{"formula": "NbS2", "case": "sheet, -1% uniaxial strain in its plane, at right angles to a shortest lattice vector", "xc": "PBEsol", "work function [eV]": 5.34}
{"formula": "C10H8Br2Cl2N2Pd", "sg": "P-1, triclinic", "case": "1 GPa", "xc": "r²SCAN+D3(BJ)", "remark": "doubtful", "electron effective mass [m_e]": 6.94}
{"formula": "Hf4Mn", "sg": "I4/m, tetragonal", "case": "constrained to the Ta4Mn lattice", "xc": "MACE-MPA-0 (machine-learned potential)", "elastic constant C44 [GPa]": 64.59, "Poisson's ratio (Hill average)": 0.416, "longitudinal speed of sound in a polycrystal [km/s]": 4.000, "transverse speed of sound in a polycrystal [km/s]": 1.514, "elastic Debye temperature [K]": 200.2}
{"formula": "He", "sg": "Fm-3m, cubic", "case": "4.5 GPa", "xc": "r²SCAN+D3(BJ)", "electron effective mass [m_e]": 0.83}
{"formula": "CuH4WNTe4", "sg": "I-4, tetragonal", "xc": "SCAN+rVV10", "volume [Å³/atom]": 20.5}
{"formula": "Sr2CuO2Cl2", "sg": "I4/mmm", "case": "+3% uniaxial strain along [110]", "xc": "r2SCAN", "mean transverse strain [%]": -0.829}
{"formula": "YZnAsO", "sg": "P4/nmm, tetragonal", "xc": "LDA+SOC", "computed smallest direct gap [eV]": 1.066, "observed": "band gap 1.9 eV (optical)"}
{"formula": "Rb2TeO2F4", "sg": "I4/m", "case": "-2.25% uniaxial strain along [100]", "xc": "evGW@r²SCAN", "onset of strong absorption (10 per μm) [eV]": 9.415, "reflectance at 589 nm [%]": 2.902, "refractive index at 589 nm": 1.411, "extinction coefficient at 589 nm": 0.000, "refractive index at 193 nm": 1.470, "extinction coefficient at 193 nm": 0.000}
{"formula": "ScAuSn", "sg": "P-6m2, hexagonal", "xc": "PET-MAD-S 1.6 (machine-learned potential)", "volume [Å³/atom]": 20.8, "observed": "ScAuSn (F-43m): volume 22.04 Å³/atom (diffraction)"}
{"formula": "GdNiP2", "sg": "P4/nmm", "xc": "EV93", "magnetic moment [μB/atom]": 1.78}
{"formula": "Pd3Cu3Au2", "sg": "Cmmm", "case": "-1% biaxial strain in the (001) plane", "xc": "HSE06", "density of states within about 0.2 eV of the Fermi level [states/eV per atom]": 0.257}
{"formula": "La4Sc2O", "sg": "I4/mmm, tetragonal", "xc": "HSE06", "lowest optical phonon at the zone centre (negative if imaginary) [cm⁻¹]": 40.85}
{"formula": "TlAlPAs", "sg": "I41md", "case": "on the lattice of InAlPAs", "xc": "HSE06", "computed band gap [eV]": 0.00}
{"formula": "FeAu5", "sg": "C2/m, monoclinic", "xc": "PET-OMat-S (machine-learned potential)", "lowest optical phonon at the zone centre (negative if imaginary) [cm⁻¹]": 47.04}
{"formula": "Mg3La3NiPd2", "sg": "P-62m, hexagonal", "case": "(10-10)-plane biaxial strain: +2%", "xc": "AM05", "computed band gap [eV]": 0.00}
{"formula": "HfSi3C4", "sg": "Amm2, orthorhombic", "case": "Imm2-ordered, unlike-pair fraction 42%", "xc": "M06-HF", "computed band gap [eV]": 6.70}
{"formula": "TlAsP2S6", "sg": "P2_1, monoclinic", "xc": "PET-MAD-S 1.6 (machine-learned potential)", "shear modulus (Hill average) [GPa]": 6.22, "Young's modulus (Hill average) [GPa]": 16.06, "Poisson's ratio (Hill average)": 0.291, "longitudinal speed of sound in a polycrystal [km/s]": 2.463, "transverse speed of sound in a polycrystal [km/s]": 1.338, "elastic Debye temperature [K]": 151.0}
{"formula": "VCrFe4Pt18", "sg": "I4/mmm, tetragonal", "case": "(001)-plane biaxial strain: -0.8%", "xc": "r2SCAN", "remark": "not the ground state", "volume [Å³/atom]": 14.6}
{"formula": "Cd3Zn2S2Te3", "sg": "Imm2, orthorhombic", "xc": "r2SCAN", "formation energy [eV/atom]": -0.65}
{"formula": "HfVS4", "sg": "C2/m, monoclinic", "case": "constrained to the HfSnS4 lattice", "xc": "rev-vdW-DF2", "computed band gap [eV]": 0.00}
{"formula": "C22H12N2O2S", "sg": "P-1", "case": "at 1.5 GPa", "xc": "rVV10", "remark": "doubtful", "electron effective mass [m_e]": 4.22}
{"formula": "ZnAg2SnS4", "sg": "I222, orthorhombic", "xc": "PBEsol0", "computed band gap [eV]": 2.70}
{"formula": "K2Au2ZrTe4", "sg": "C222, orthorhombic", "xc": "PBEsol", "formation energy [eV/atom]": -0.62}
{"formula": "FeAlGe", "sg": "I4mm, tetragonal", "xc": "HSE06", "remark": "doubtful: it includes the strain energy of another functional's geometry", "formation energy [eV/atom]": 0.09}